Simulation summary

Compound & Space group & experimental value & Method & Average volume per atom [Å³ per atom] \\
\hline
YZr3Rh3PtSb4 & R3m & - & DFT (r2SCAN) & 21.5 \\
Ru₂TiGe & Fm-3m & - & DFT (r2SCAN) & 13.8 \\
PbF₄ & I4/mmm & volume 14.48 Å³/atom (diffraction) & optB86b-vdW & 15.0 \\
Ca₃MgTa₂N₆ & C2/m & - & HSEsol & 11.9 \\
VWO₄ & P-1 & - & HSEsol & 10.3 \\
Sn(NH₃)Br₂ & Cm & - & rev-vdW-DF2 & 19.0 \\
ordered InAs₀.₅P₀.₅ & I-42d & - & r²SCAN+rVV10 & 26.8 \\
KCuZnP4 & F222 & - & hybrid DFT (HSE06) & 19.4 \\
Mg₂SnSb₂ & P-3m1 & - & r²SCAN+rVV10 & 28.1 \\
HgBe₃Te₄ & C2 & - & HSEsol & 24.4 \\
CuPdPt₂O₄ & P2/m & - & r²SCAN+U & 12.3 \\
RbLuF₄ & Pmma & - & DFT (r2SCAN) & 17.8 \\
MnFe3Ge2 & P21/m & - & DFT (r2SCAN) & 12.8 \\
Pd₂PtCdIn₂ & Pmc2₁ & - & DFT-PBEsol & 17.0 \\
MgSn2Sb3 & P-3m1 & - & DFT (r2SCAN) & 27.9 \\
CaV₄O₉ & P4/n & volume 12.42 Å³/atom (diffraction) & r²SCAN+U & 12.3 \\
CrNi & P4/mmm & - & DFT (r2SCAN) & 11.7 \\
NaN₃ & Pa-3 & - & DFT (r2SCAN) & 13.7 \\
TlGdTi2O6 & Cmc21 & - & DFT (r2SCAN) & 12.8 \\
KCuO2 & Pmmm & KCuO2 (Cmcm): volume 17.33 Å³/atom (diffraction) & DFT (r2SCAN) & 14.0 \\
Fe₂O₃ & C2/m & Fe2O3 (R-3c): volume 10.04 Å³/atom (diffraction) & r²SCAN+U & 10.9 \\
Cs₄HgCdSn₂ & P4₂/m & - & r²SCAN+rVV10 & 46.2 \\
Li2Ba3Fe4As6 & Fmmm & - & DFT (r2SCAN) & 22.3 \\
Na₃CuSn₂Ge₂ & Pmmn & - & hybrid DFT (HSE06) & 25.7 \\
KHf₂Zr₆As₄Te₈ & P-3m1 & - & DFT (r2SCAN) & 30.7 \\
skutterudite Co₂Ge₃Te₃ & - & - & DFT (r2SCAN) & 20.7 \\
W3Ir & P63/mmc & - & DFT (r2SCAN) & 15.5 \\
Ru₃ZnSi₄ & P-4n2 & - & hybrid DFT (HSE06) & 13.4 \\
Cd4Zn3Be13Te20 & P-4m2 & - & r²SCAN+rVV10 & 25.5 \\
Cr2TiV2O10 & P42nm & - & r²SCAN+U & 9.9 \\
V₂H & P4₂/mnm & - & DFT (r2SCAN) & 9.6 \\
TiGeTe & P4/nmm & - & r²SCAN+rVV10 & 19.2 \\